Within HSE06, Ag₃F₂ (space group #139) is found to have a total magnetic moment per atom of 0.00 Bohr magnetons per atom.

Within r²SCAN+U, U₅O₁₃ (space group #57) is found to have a total magnetic moment per atom of 0.00 Bohr magnetons per atom.

Within r²SCAN+rVV10, CuMnSeI (space group #129) is found to have a total magnetic moment per atom of 0.00 Bohr magnetons per atom.

Within r²SCAN+U, Li5CrCl8 (space group Cmmm) (remark: the magnetic order is undecided) is found to have a total magnetic moment per atom of 0.21 Bohr magnetons per atom.

Within PBE, cubic SrFeO₃ is found to have a total magnetic moment per atom of 0.70 Bohr magnetons per atom. Measurements on SrFeO3 (Pm-3m) find a saturation moment per atom of 0.7 μB (in a saturating field, 4 K, pulsed-field magnetization along [111]).

CsMnFeSe₃ (space group #20) was studied in r2SCAN, where its total magnetic moment per atom equals 0.00 Bohr magnetons per atom.

Within r2SCAN, Li₂CoGeO₄ (space group #31) is found to have a total magnetic moment per atom of 0.00 Bohr magnetons per atom.

NaBe₄As₃ (space group #63) was studied in PBE, where its total magnetic moment per atom equals 0.00 Bohr magnetons per atom.

AgTiF₆ (space group #5) was studied in r²SCAN+U (remark: the magnetic order is undecided), where its total magnetic moment per atom equals 0.12 Bohr magnetons per atom.

VBeSi (space group #194) was studied in r2SCAN, where its total magnetic moment per atom equals 0.00 Bohr magnetons per atom.

Within r²SCAN+U, NaFe11O16 (space group Cm) is found to have a total magnetic moment per atom of 0.18 Bohr magnetons per atom.

Within r2SCAN, BaBe₂Ge₂O₇ (space group #31) is found to have a total magnetic moment per atom of 0.00 Bohr magnetons per atom.

Within r2SCAN, Na2TiO3 (space group C2/c) is found to have a total magnetic moment per atom of 0.00 Bohr magnetons per atom.

PdCuSn (space group P63/mmc) was studied in r2SCAN, where its total magnetic moment per atom equals 0.00 Bohr magnetons per atom.

full-Heusler Ru₂TiSi was studied in r2SCAN, where its total magnetic moment per atom equals 0.00 Bohr magnetons per atom.

La₂NiZnPb₂ (space group #156) was studied in r2SCAN, where its total magnetic moment per atom equals 0.00 Bohr magnetons per atom.

KSrGa₂Sn₂ (space group #194) was studied in r2SCAN, where its total magnetic moment per atom equals 0.00 Bohr magnetons per atom.

CdInI₃ (space group #63) was studied in r2SCAN, where its total magnetic moment per atom equals 0.00 Bohr magnetons per atom.

Within HSE06+D3, MgThN₂ (space group #166) is found to have a total magnetic moment per atom of 0.00 Bohr magnetons per atom.

Within r2SCAN, Li₂AuF₅ (space group #14) is found to have a total magnetic moment per atom of 0.00 Bohr magnetons per atom.

Mg₂Ni₅In₃ (space group #166) was studied in PBEsol, where its total magnetic moment per atom equals 0.00 Bohr magnetons per atom.

orthorhombic Fe₃B (space group #62) was studied in PBE, where its total magnetic moment per atom equals 1.51 Bohr magnetons per atom.

Within r2SCAN, ScCrP (space group P4/nmm) is found to have a total magnetic moment per atom of 0.00 Bohr magnetons per atom.

MnCo₃B (space group #221) was studied in r2SCAN, where its total magnetic moment per atom equals 1.37 Bohr magnetons per atom.